Computed values

[optB88-vdW] NbO2 (space group R3m), at 8 GPa: V/N = 11.4 Å³ per atom [experiment: NbO2 (I41/a) at ambient pressure: volume 11.69 Å³/atom (diffraction)]
[LDA] AlCu3Ni2 (space group Pm), +2.4% isotropic strain within the (001) plane: N(E) within ~0.4 eV of E_F = 0.771 states/eV per atom, spin polarization near the Fermi level = -31.60 %, largest atomic spin magnetic moment = 0.407 μ_B
[PBEsol] KBaI2Br (space group P4/mmm): density = 3.100 g/cm^3, mean NN distance = 3.470 Å, unit-cell parameter a = 6.666 Å, unit-cell edge length c = 6.149 Å, ⟨d_NN⟩ (Ba site, 6-fold coordination) = 3.247 Å
[PBEsol] cubic perovskite TiSrO3: bulk modulus B = 185 GPa [experiment: bulk modulus 174 GPa (cubic perovskite, adiabatic)]
[PBEsol] L12 In3Sc: heat of formation = -0.37 eV atom⁻¹
[r2SCAN] ZnFe3Rb4F12 (space group R-3m): largest atomic spin magnetic moment = 3.700 μ_B
[PBE+D3(BJ)] AlGa2InO6 (space group R3): harmonic average of the effective mass of holes over crystal directions = 1.700 mₑ
[PBE+U] NiWO3F2 (space group Cmcm): unit-cell parameter a = 3.699 Å, lattice constant b = 10.20 Å, unit-cell edge length c = 9.762 Å
[PET-OMat-S+D3(BJ) (machine-learned potential)] BiSbTe3 (space group Cm), Cm order with 56% unlike pairs: V/N = 33.0 Å³ per atom
[PBEsol] ZrSi2C2Sn (space group P3m1): density = 5.164 g/cm^3, mean NN distance = 2.045 Å, unit-cell parameter a = 3.214 Å, unit-cell edge length c = 10.43 Å, ⟨d_NN⟩ (Zr site, 3-fold coordination) = 2.776 Å
[AM05] Nb4CN3 (space group Cmmm), strained +1.12% in shear between [001] and [010]: N(E) within ~0.2 eV of E_F = 0.400 states/eV per atom
[r2SCAN] WTiO5 (space group Amm2): heat of formation = -2.62 eV atom⁻¹
[SevenNet-0 (machine-learned potential)] SnZnLi2S4 (space group I-4): shear modulus (VRH average) = 16.87 GPa, polycrystalline Young's modulus (Hill) = 43.78 GPa, elastic modulus C11 = 47.95 GPa, elastic modulus C12 = 25.78 GPa, elastic modulus C13 = 31.02 GPa, elastic modulus C33 = 54.96 GPa
[PBE] Mo5W2N7 (space group P-6m2), ε_biax = -2.25% in the (0001) plane, all other strains zero: mean NN distance = 2.154 Å, smallest first-neighbour distance of molybdenum = 2.154 Å, d_max from Mo to its first coordination shell = 2.201 Å
[optB86b-vdW] GeBiSb3S7 (space group P3m1): effective mass of electrons = 0.22 mₑ
[PBE] fcc Ti: bulk modulus B = 107 GPa [experiment: Ti (α (hcp), P63/mmc): bulk modulus 108.4 GPa (293 K)]